{"formula": "As₂Se₃", "case": "2D sheet", "xc": "HSE06", "calculated largest spacing between adjacent energy levels near the Fermi level [eV]": 1.160, "calculated gap between the highest occupied and lowest unoccupied levels [eV]": 1.160}
{"formula": "corundum-type In₂O₃", "sg": "No. 167", "xc": "r2SCAN+D3(BJ)", "volume per atom [A^3/atom]": 12.7, "experiment": "volume = 12.61 Å³/atom (diffraction)"}
{"formula": "Mo₂Fe", "case": "slab model of the (001) surface, about 13 Å thick ({110} on the underlying cubic axes), with Re for the outermost Mo", "xc": "PBEsol", "N(E) within ~0.2 eV of E_F [states/eV per atom]": 1.011, "spin polarization near E_F [%]": -1.15, "highest spin moment of any atom [μ_B]": 2.278}
{"formula": "InGaAlAs₃", "sg": "No. 156", "xc": "MACE-MPA-0+D3(BJ) (machine-learned potential)", "E_f [eV atom⁻¹]": -0.28}
{"formula": "MoSTe", "sg": "No. 164", "case": "neutral Mo monovacancy (V_Mo), under -0.8% of biaxial strain in the (0001) plane (on the ordered crystal's own axes), 24-atom cell", "xc": "PBE+D3(BJ)", "mean outward relaxation of the nearest neighbours around the defect [Å]": -0.067, "largest displacement of a host atom [Å]": 0.151}
{"formula": "zinc-blende ZnTe", "xc": "PBE", "calculated largest spacing between adjacent energy levels near the Fermi level [eV]": 1.075, "calculated gap between the highest occupied and lowest unoccupied levels [eV]": 1.075, "experiment": "band gap = 2.28 eV (298 K)"}
{"formula": "Mn₂CoNiP₂", "sg": "No. 31", "xc": "PBEsol", "volume per atom [A^3/atom]": 10.9}
{"formula": "Ta2O5", "sg": "Cmmm", "case": "(010) surface, 13.0 Å film", "xc": "PBEsol", "E_vac − E_VBM [eV]": 5.64}
{"formula": "Mo3WS5Se3", "sg": "P3m1", "case": "neutral S-on-Se antisite (site 2 of 3), 36-atom cell", "xc": "PBE+D3(BJ)", "mean outward relaxation of the nearest neighbours around the defect [Å]": -0.031, "largest displacement of a host atom [Å]": 0.032}
{"formula": "ordered TaAs₀.₅P₀.₅(010) slab", "sg": "No. 44", "case": "5.1 Å film", "xc": "PBE", "vacuum work function [eV]": 4.52}
{"formula": "Ti2Zn5Rh", "sg": "I4/mmm", "xc": "PET-OMAD-S (machine-learned potential)", "incompressibility [GPa]": 127}
{"formula": "Zn4SnGeSi2N8", "sg": "P1", "xc": "PBE", "density [g/cm3]": 5.537, "mean nearest-neighbour distance [Å]": 1.857, "a-axis length [Å]": 5.232, "cell parameter along the b axis [Å]": 5.498, "unit cell dimension c [Å]": 6.476, "average nearest-neighbor distance around Ge (CN = 4) [Å]": 1.896}